First-principles data

rock-salt nickel(II) oxide, u: 11.0, double counting: following, bands: r2scan, kelvin: 600 by r²SCAN+DMFT at 600 K with U = 11 eV, paramagnetic => paramagnet's gap by DMFT 5.3 eV, paramagnet's largest lasting local moment along one axis by DMFT 1.90 μB, largest instantaneous local moment along one axis by DMFT 1.93 μB [lab value: NiO (rock-salt, Fm-3m): band gap = 4.0 eV (approximate, gap for the d states)]
RuMn4Ta5 (P4/mmm, #123) by r²SCAN+DMFT at 600 K with a fixed double counting, paramagnetic => paramagnet's gap by DMFT 0.0 eV, mass enhancement by DMFT 1.09, electronic heat capacity coefficient γ by DMFT, per formula unit 8.2 mJ/(mol K²), largest instantaneous local moment along one axis by DMFT 1.64 μB, paramagnet's largest lasting local moment along one axis by DMFT 0.09 μB
sodium orthotellurate (R-3, #148) by r²SCAN => density 3.57 g/cm³, energy above competing phases -31 meV/atom, cohesive energy 3.63 eV/atom
SnInCo (Pnma, #62) by r²SCAN => shear modulus 47 GPa, Young's modulus 118 GPa
arsenic(II) sulfide (C2/c, #15) by an optimally tuned hybrid (PBE-based, with a spin-orbit correction) => calculated excess of the least direct gap over the band gap, by the optimally tuned hybrid 0.16 eV
double perovskite RuNdSr2O6 (001) surface by r²SCAN => surface energy 1.09 J/m2
GaTi3N2 (P63/mmc) by derived from r²SCAN and from the RPA on formation and cohesion (on r²SCAN's orbitals) => disagreement between the RPA's formation energy and the functional's 0.123 eV per atom
Al5C3N (P63mc, #186) by the RPA on the bulk modulus (on r²SCAN's orbitals) => bulk modulus by the RPA 170 GPa
AlCoFe2 (F-43m, #216) by r²SCAN => formation energy -0.22 eV/atom
Sc3TaH8 (I4/mmm) by the RPA on the bulk modulus (on r²SCAN's orbitals) => bulk modulus by the RPA 125.5 GPa
YSb3S6 (P21/m), (10-1) surface by r²SCAN => ionization potential 5.83 eV
thallium jarosite (TlFe3S2O14H6) by r²SCAN+U => volume 10.6 Å³/atom [lab value: TlFe3S2O14H6 (R32): volume = 10.48 Å³/atom (183 K, diffraction)]